Computed values

| formula | symmetry | system | functional | volume [A^3/atom] | experimental value |
|---|---|---|---|---|---|
| HfIr3 | Pm-3m | -1.2% biaxial strain in the (001) plane | PET-OMAD-S (machine-learned potential) | 15 | unstrained HfIr3 (Pm-3m): volume = 15.23 Å³/atom (diffraction) |
| SnCN₂ | R3̄m | - | DFT (LDA) | 15 | - |
| rock-salt PbTe | Fm-3m | +2.25% biaxial strain in the (001) plane | GFN1-xTB (tight binding) | 32 | unstrained PbTe (Fm-3m): volume = 33.90 Å³/atom (diffraction) |
| hcp La | - | -0.75% biaxial strain in the (10-10) plane | DFT-PBEsol | 34 | unstrained La (Fm-3m): volume = 37.03 Å³/atom (diffraction) |
| antifluorite Mg₂Si | - | +0.8% uniaxial strain along [111] | PET-MAD-S 1.6 (machine-learned potential) | 21 | unstrained Mg2Si (Fm-3m): volume = 21.34 Å³/atom (diffraction) |
| NaAlSi | P4/nmm | - | DFT-r2SCAN | 21 | volume = 21.03 Å³/atom (diffraction) |
| zincblende Si₀.₅Ge₀.₅ | - | -1.5% biaxial strain in the (001) plane | CHGNet 0.3.0 (machine-learned potential) | 22 | - |
| alpha-cristobalite SiO₂ | P4₁2₁2 | at 1.5 GPa | DFT (LDA) | 13 | SiO2 (P41212) at ambient pressure: volume = 14.27 Å³/atom (296 K, diffraction) |
| HfNbN | P3m1 | - | DFT-PBEsol | 14 | - |
| KCuTe | P4/nmm | - | DFT-r2SCAN | 27 | KCuTe (P63/mmc): volume = 28.57 Å³/atom (diffraction) |
| TaAlN₂ | P3m1 | - | DFT-PBEsol | 12 | - |
| rutile ZnF2 | P42/mnm | +1% biaxial strain in the (001) plane | PBEsol+D3 | 12 | unstrained ZnF2 (P42/mnm): volume = 11.56 Å³/atom (diffraction) |
| anatase TiO₂ | - | - | DFT-PBEsol | 11 | volume = 11.17 Å³/atom (diffraction) |
| Hf | Fm3̄m | - | optB88-vdW | 22 | Hf (P63/mmc): volume = 22.35 Å³/atom (diffraction) |
| LaNi2Si2 | I4/mmm | - | DFT-PBEsol | 16 | - |
| MgAl2S4 | Fd-3m | - | DFT-PBE | 19 | MgAl2S4 (Pnma): volume = 19.10 Å³/atom (diffraction) |
| ZnAl | Fd3̄m | - | PET-OMat-S (machine-learned potential) | 17 | - |
| Cd₃PbF₈ | Pm3̄m | - | DFT-PBE | 15 | - |
| rocksalt ScSb | - | - | DFT-PBEsol | 25 | volume = 25.14 Å³/atom (diffraction) |
| RuMo | P6̄m2 | - | DFT (LDA) | 14 | - |
| Ti2NbCN2 | I4/mmm | - | DFT-PBE | 10 | - |
| ordered InP₀.₅As₀.₅ | I4̄2d | - | DFT (LDA) | 26 | - |
| TiWRuCu | P4mm | - | r²SCAN+SOC | 14 | - |
| MgCu2-type BaPt₂ | - | - | rev-vdW-DF2 | 22 | - |
| NaCl-type MgTe | - | - | PET-OMAD-S (machine-learned potential) | 26 | MgTe (P63mc): volume = 33.00 Å³/atom (diffraction) |
| wurtzite CdTe | P6₃mc | - | DFT-PBEsol | 34 | CdTe (F-43m): volume = 34.01 Å³/atom (diffraction) |
| InAu₂Sb | P6̄m2 | - | DFT-r2SCAN | 23 | - |
| WC-type ZrS | - | - | PET-OMAD-S (machine-learned potential) | 17 | ZrS (P4/nmm): volume = 19.88 Å³/atom (diffraction) |
| TaTiMo | I4mm | - | DFT-PBEsol | 16 | - |
| Nb | Im-3m | at 10 GPa | EAM (force field) | 17 | Nb (Im-3m) at ambient pressure: volume = 18.56 Å³/atom (diffraction) |
| rocksalt LaAs | Fm3̄m | - | DFT-r2SCAN | 30 | volume = 28.72 Å³/atom (diffraction) |
| D022 TiAl₃ | I4/mmm | +1.5% biaxial strain in the (001) plane | DFT (LDA) | 16 | - |